Computed values

Within DFT (r2SCAN), gallium oxyhydroxide [No. 160] is found to have a volume of 8.8 Å3/atom. When GaO(OH) (Pnma) is measured, the volume is 8.21 Å³/atom (303 K, diffraction).
CrCl [No. 63] was studied in r2SCAN+U+rVV10, where its heat of formation equals -0.54 eV/atom.
RuOCl2 [No. 71] was studied in DFT (PBE), where its magnetic moment per atom equals 0.00 μB/atom.
Cs2LiGdCl6 [No. 225] was studied in hybrid DFT (HSE06), where its calculated smallest direct gap equals 6.13 eV.